DFT results

## Li2PdIn (space group F-43m), +2% [111] uniaxial strain
PBE results
mean atomic volume: 17 Å³/atom

## R8 Ge (space group R-3), at p = 2.5 GPa
PBE results
mean atomic volume: 21 Å³/atom
lab value: Ge (Fd-3m) at ambient pressure: volume = 22.64 Å³/atom (298 K, diffraction)